{"compound": "boron-doped AlN, hexagonal BN-like polymorph with planarity enforced, 16.7% cation-site doping", "system": "on a wurtzite-phase (0001) template at -3% epitaxial strain, single quasirandom Al40B8N48 supercell", "method": "PBEsol", "remark": "not checked against measurements", "unit-cell edge length a [Å]": 2.934, "c lattice parameter [Å]": 5.272}
{"compound": "wurtzite GaN with 33.3% Nd on the cation sublattice", "system": "cell and ions relaxed to zero stress, single Ga32Nd16N48 SQS cell", "method": "r2SCAN", "remark": "not checked against measurements", "unit-cell edge length a [Å]": 3.433, "c lattice parameter [Å]": 5.459}
{"compound": "zinc blende Al0.67Sc0.33N with Mg on 2.08% of the cation sites and O on 2.08% of the anion sites", "system": "stress-free, one quasi-random Al31Sc16MgN47O cell", "method": "LDA", "remark": "not checked against measurements", "unit-cell edge length a [Å]": 4.500}
{"compound": "perovskite-type LaLuO3", "system": "(001) epilayer with +3% biaxial strain, sp. gr. P21/m, pseudocubic a ≤ b", "method": "PBEsol", "remark": "not checked against measurements", "unit-cell edge length a [Å]": 4.262, "lattice parameter b [Å]": 4.262, "unit cell parameter c [Å]": 4.047, "V per formula unit [Å3]": 73.47, "mean bridging-anion bond angle between neighbouring octahedra [°]": 141.9, "largest cell-angle deviation Δθ_max from 90° [°]": 1.9}
{"compound": "perovskite-phase SrTiO3 with Zr occupying 1 of the Ti sites in 4 formula units", "system": "pseudomorphic (001) film on SrVO3, P4 phase, pseudocubic frame with a ≤ b", "method": "PBEsol", "remark": "not checked against measurements; for one orientation of the dopants", "unit-cell edge length a [Å]": 3.811, "lattice parameter b [Å]": 3.811, "unit cell parameter c [Å]": 4.096, "V per formula unit [Å3]": 59.47, "mean bridging-anion bond angle between neighbouring octahedra [°]": 165.1}
{"compound": "BaCu2As2", "space_group": "I4/mmm", "method": "r2SCAN", "lattice parameter along the a axis [Å]": 4.192, "unit-cell parameter c [Å]": 11.833, "experiment": "a = 4.445, c = 10.073 Å (ThCr2Si2 type, single crystal, 300 K, single-crystal X-ray diffraction)"}
{"compound": "TiO2 in the rutile structure with Hf occupying 1 of the Ti sites in 8 formula units", "system": "(110) film coherently strained to SnO2, space group Cm, axes of the ideal rutile cell with a ≤ b", "method": "r2SCAN+rVV10", "remark": "not checked against measurements; functionals give different space groups; for one orientation of the dopants", "unit-cell edge length a [Å]": 4.611, "lattice parameter b [Å]": 4.611, "unit cell parameter c [Å]": 3.201, "V per formula unit [Å3]": 33.95, "largest cell-angle deviation Δθ_max from 90° [°]": 4.0}
{"compound": "wurtzite AlN with 8.33% Y on the cation sublattice", "system": "cell and ions relaxed to zero stress, single Al44Y4N48 SQS cell", "method": "r2SCAN", "remark": "not checked against measurements", "unit-cell edge length a [Å]": 3.170, "c lattice parameter [Å]": 5.028}
{"compound": "wurtzite ZnO with 50% Mg on the cation sublattice", "system": "(0001) film, εxx = εyy = -2%, single SQS cell (Zn24Mg24O48)", "method": "PBEsol", "remark": "not checked against measurements", "unit-cell edge length a [Å]": 3.190, "c lattice parameter [Å]": 5.264}
{"compound": "perovskite-type SrGeO3", "system": "stress-free, space group Pm-3m, pseudocubic axes a ≤ b ≤ c", "method": "r2SCAN+rVV10", "remark": "its symmetry isn't settled", "unit-cell edge length a [Å]": 3.797, "lattice parameter b [Å]": 3.797, "unit cell parameter c [Å]": 3.798, "V per formula unit [Å3]": 54.76}
{"compound": "rs-Al0.75Sc0.25N doped with 2.08 cation% Zn and 2.08 anion% O", "system": "cell and ions relaxed to zero stress, single Al35Sc12ZnN47O SQS cell", "method": "r2SCAN", "remark": "not checked against measurements", "unit-cell edge length a [Å]": 4.181}
{"compound": "zinc blende AlN with Ca on 25% of the cation sites and Hf on 25% of the cation sites", "system": "stress-free, one quasi-random Al24Ca12Hf12N48 cell", "method": "PBEsol", "remark": "not checked against measurements", "unit-cell edge length a [Å]": 4.716}
{"compound": "wurtzite Al0.75Sc0.25N with 16.7% Ga on the cation sublattice", "system": "cell and ions relaxed to zero stress, single Al28Sc12Ga8N48 SQS cell", "method": "LDA", "unit-cell edge length a [Å]": 3.207, "c lattice parameter [Å]": 5.003}
{"compound": "anatase TiO2 with 2 Al for Ti and 2 F for O in 8 formula units", "system": "lowest arrangement found, stress-free, space group P2221, the ideal anatase cell's axes a ≤ b", "method": "r2SCAN+rVV10", "remark": "not checked against measurements", "unit-cell edge length a [Å]": 3.734, "lattice parameter b [Å]": 3.734, "unit cell parameter c [Å]": 9.524, "V per formula unit [Å3]": 33.20, "largest cell-angle deviation Δθ_max from 90° [°]": 0.1}
{"compound": "TaMoN", "space_group": "P4/nmm", "method": "PBEsol", "remark": "the lattice has imaginary phonons at 295 K in one or more functionals", "lattice parameter along the a axis [Å]": 3.0664, "unit-cell parameter c [Å]": 7.7472, "experiment": "a = 3.081, c = 7.8 Å (diffraction)"}
{"compound": "wurtzite AlN with 8.33% Be and 8.33% Sn on the cation sublattice", "system": "cell and ions relaxed to zero stress, single Al40Be4Sn4N48 SQS cell", "method": "r2SCAN", "remark": "not checked against measurements", "unit-cell edge length a [Å]": 3.123, "c lattice parameter [Å]": 4.998}
{"compound": "rock-salt polymorph of MgO", "system": "stress-free, space group Fm-3m, pseudocubic axes a ≤ b ≤ c", "method": "LDA", "remark": "this method missed its lab check", "unit-cell edge length a [Å]": 4.162, "lattice parameter b [Å]": 4.162, "unit cell parameter c [Å]": 4.162, "V per formula unit [Å3]": 18.02}
{"compound": "polar orthorhombic (Pca21) ZrO2 with Ge on 3.12% of the cation sites and uncompensated vacancies on 1.56% of the O sites", "system": "stress-free, one quasi-random Zr31GeO63 cell", "method": "r2SCAN+rVV10", "remark": "not checked against measurements", "unit-cell edge length a [Å]": 5.279, "lattice constant b [Å]": 5.053, "c lattice parameter [Å]": 5.095}
{"compound": "polar orthorhombic (Pca21) Hf0.5Zr0.5O2 with Sc on 6.25% of the cation sites and compensating vacancies on 1.56% of the O sites", "system": "(001) film, εxx = εyy = -2%, single SQS cell (Hf15Zr15Sc2O63)", "method": "r2SCAN", "remark": "not checked against measurements", "unit-cell edge length a [Å]": 5.152, "lattice constant b [Å]": 4.950, "c lattice parameter [Å]": 5.154}
{"compound": "wurtzite GaN with 16.7% Ca and 16.7% Si on the cation sublattice", "system": "(0001) film, εxx = εyy = +2%, single SQS cell (Ga32Ca8Si8N48)", "method": "LDA", "remark": "not checked against measurements", "unit-cell edge length a [Å]": 3.272, "c lattice parameter [Å]": 5.089}
{"compound": "Gd-doped zinc-blende GaN (33.3% of cations replaced)", "system": "cell and ions relaxed to zero stress, single Ga32Gd16N48 SQS cell", "method": "LDA", "remark": "not checked against measurements", "unit-cell edge length a [Å]": 4.711}
{"compound": "lutetium monosilicide (LuSi)", "space_group": "Cmcm", "method": "r2SCAN", "lattice parameter along the a axis [Å]": 4.1351, "lattice parameter b [Å]": 10.2317, "unit-cell parameter c [Å]": 3.7484, "experiment": "a = 4.15, c = 3.75 Å (on the paper's own axes)"}
{"compound": "HfMo2", "space_group": "Fd-3m", "method": "r2SCAN", "lattice parameter along the a axis [Å]": 7.5479, "experiment": "a = 7.555 Å (η, MgCu2 type)"}
{"compound": "NaCl-type Al0.75Sc0.25N with beryllium substituting for 18.8% of the cations and charge-balancing vacancies at 6.25% of the nitrogen positions", "system": "cell and ions relaxed to zero stress, single Al27Sc12Be9N45 SQS cell", "method": "LDA", "remark": "not checked against measurements", "unit-cell edge length a [Å]": 4.132}
{"compound": "polar orthorhombic (Pca21) HfO2 with Al on 6.25% of the cation sites and compensating vacancies on 1.56% of the O sites", "system": "(111) film, εxx = εyy = -2%, single SQS cell (Hf30Al2O63)", "method": "r2SCAN", "remark": "not checked against measurements; the polar phase is strongly distorted", "unit-cell edge length a [Å]": 5.226, "lattice constant b [Å]": 5.010, "c lattice parameter [Å]": 5.034}
{"compound": "wurtzite AlN with 25% Sc on the cation sublattice", "system": "(0001) film, εxx = εyy = +3%, single SQS cell (Al36Sc12N48)", "method": "LDA", "remark": "not checked against measurements", "unit-cell edge length a [Å]": 3.299, "c lattice parameter [Å]": 4.735}
{"compound": "Si-doped polar orthorhombic HfO2 (Pca2₁) with Si on 6.25% of cation sites", "system": "(001) film, εxx = εyy = +1%, single SQS cell (Hf30Si2O64)", "method": "LDA", "remark": "not checked against measurements; the polar phase is strongly distorted", "unit-cell edge length a [Å]": 5.259, "lattice constant b [Å]": 4.998, "c lattice parameter [Å]": 4.949}
{"compound": "Sc2RuIn", "space_group": "P4/mmm", "method": "r2SCAN", "lattice parameter along the a axis [Å]": 3.2965, "unit-cell parameter c [Å]": 7.1168, "experiment": "a = 3.303, c = 7.052 Å (293 K, diffraction)"}
{"compound": "rock-salt Al0.75Sc0.25N with 12.5% Ge substitution and 4.17% compensating cation vacancies (both per cation site)", "system": "cell and ions relaxed to zero stress, single Al28Sc12Ge6N48 SQS cell", "method": "r2SCAN", "remark": "not checked against measurements", "unit-cell edge length a [Å]": 4.194}
{"compound": "wurtzite AlN with Zn on 8.33% of the cation sites and Zr on 8.33% of the cation sites", "system": "(0001) film at -3% biaxial strain, one quasi-random Al40Zn4Zr4N48 cell", "method": "PBEsol", "remark": "not checked against measurements", "unit-cell edge length a [Å]": 3.076, "c lattice parameter [Å]": 5.125}
{"compound": "layered hexagonal (held flat) GaN with Zn on 6.25% of the cation sites and Mo on 2.08% of the cation sites", "system": "stress-free, one quasi-random Ga44Zn3MoN48 cell", "method": "LDA", "remark": "not checked against measurements", "unit-cell edge length a [Å]": 3.283, "c lattice parameter [Å]": 4.689}
{"compound": "wurtzite GaN with Y on 33.3% of the cation sites", "system": "(0001) film at -2% biaxial strain, one quasi-random Ga32Y16N48 cell", "method": "r2SCAN+rVV10", "remark": "not checked against measurements", "unit-cell edge length a [Å]": 3.330, "c lattice parameter [Å]": 5.414}